Simulation summary

WMoSTe₃ (space group P3̄m1, trigonal) by rev-vdW-DF2 → volume per atom 23.4 A^3/atom
CdI2-type platinum diselenide, (0001)-plane biaxial strain: -1.5% by optB88-vdW (remark: doubtful: it relaxed to a cell whose proportions differ from the given one's by over 8%) → volume per atom 21.9 A^3/atom [observed: unstrained PtSe2 (P-3m1): volume 20.18 Å³/atom (diffraction)]
AgCu₂Al (space group P3m1, trigonal), 7.5 GPa by SevenNet-l3i5 (machine-learned potential) → volume per atom 13.3 A^3/atom
stishovite (silicon dioxide) by PBEsol → volume per atom 7.9 A^3/atom [observed: volume 7.75 Å³/atom (diffraction)]
Mo₄As₃P (space group C2, monoclinic), (100)-plane biaxial strain: -1% by PET-OMat-S (machine-learned potential) → volume per atom 15.7 A^3/atom
Li₉Sn₄ (space group P6₃/mmc, hexagonal), (0001)-plane biaxial strain: +0.8% by PBE → volume per atom 19.5 A^3/atom
SnGe₃ (space group P6₃mc, hexagonal), (0001)-plane biaxial strain: -0.5% by GFN1-xTB (tight binding) → volume per atom 26.0 A^3/atom
NdCo₂Pb₂ (space group P4/nmm, tetragonal) by PBE → volume per atom 21.5 A^3/atom
Na3As-type rubidium antimonide by PBE → volume per atom 50.7 A^3/atom
NaCl-type cadmium telluride by MACE-MPA-0 (machine-learned potential) → volume per atom 29.0 A^3/atom [observed: CdTe (F-43m): volume 34.01 Å³/atom (diffraction)]
Au₂In₂SnSb (space group Pmm2, orthorhombic) by PBE → volume per atom 26.0 A^3/atom
TaW (space group Cmmm, orthorhombic) by PBEsol → volume per atom 16.5 A^3/atom
yttrium niobate (space group P2₁, monoclinic), (100)-plane biaxial strain: -1.6% by MACE-MPA-0 (machine-learned potential) → volume per atom 12.3 A^3/atom [observed: unstrained YNbO4 (C2/c): volume 12.22 Å³/atom (diffraction)]
In₅AlN₆ (space group Cm, monoclinic), 2.5 GPa by PBEsol → volume per atom 14.3 A^3/atom
Pb₃Sn₅ (space group C222, orthorhombic) by PBEsol → volume per atom 28.5 A^3/atom
Ti2Ta2Al5Ni (space group P4mm) by PET-OMat-S (machine-learned potential) → volume per atom 15.6 A^3/atom
rock-salt ZrC (space group Fm-3m), at 15 GPa by LDA → volume per atom 11.8 A^3/atom [observed: ZrC (Fm-3m) at ambient pressure: volume 12.98 Å³/atom (298 K, diffraction)]
Na2LiClBr2 (space group P3m1) by PBE → volume per atom 23.8 A^3/atom
IrMoO5 (space group Amm2) by PBE → volume per atom 13.2 A^3/atom
Ta₃Ti₅Si₈ (space group Pmm2, orthorhombic) by PET-OMat-S (machine-learned potential) → volume per atom 15.3 A^3/atom
CuBiTeSe (space group Pmc2₁, orthorhombic), (100)-plane biaxial strain: +3% by revPBE → volume per atom 32.4 A^3/atom
SrHfN₂ (space group P4/nmm, tetragonal), 20 GPa by SevenNet-l3i5 (machine-learned potential) → volume per atom 14.6 A^3/atom
nickel by r2SCAN → volume per atom 10.5 A^3/atom [observed: volume 10.94 Å³/atom (diffraction)]
WAl₅ (space group P6₃22, hexagonal) by WC → volume per atom 15.2 A^3/atom
Na6AsPS4Se4 (space group P1), -1% biaxial strain in the (001) plane by PET-OMAD-S+D3(BJ) (machine-learned potential) → volume per atom 20.7 A^3/atom
cubic perovskite KNiF3 (space group Pm-3m) by SevenNet-l3i5 (machine-learned potential) → volume per atom 13.5 A^3/atom
MgZn₂O₃ (space group Cm, monoclinic), (001)-plane biaxial strain: +1.5% by rigid-ion Morse (force field) → volume per atom 11.9 A^3/atom
Cu₂Sc₂S₃Se (space group C2, monoclinic) by CHGNet 0.3.0 (machine-learned potential) → volume per atom 21.6 A^3/atom
zinc blende SnGe by PBEsol → volume per atom 28.5 A^3/atom
Sc₂Fe₂Sn (space group P4/mbm, tetragonal) by PBE → volume per atom 17.9 A^3/atom
YBiMn₂O₆ (space group R3, rhombohedral) by PBE+U → volume per atom 13.2 A^3/atom
Cu₄NH (space group P4̄3m, cubic), (001)-plane biaxial strain: -1.2% by PET-OMat-S (machine-learned potential) → volume per atom 10.9 A^3/atom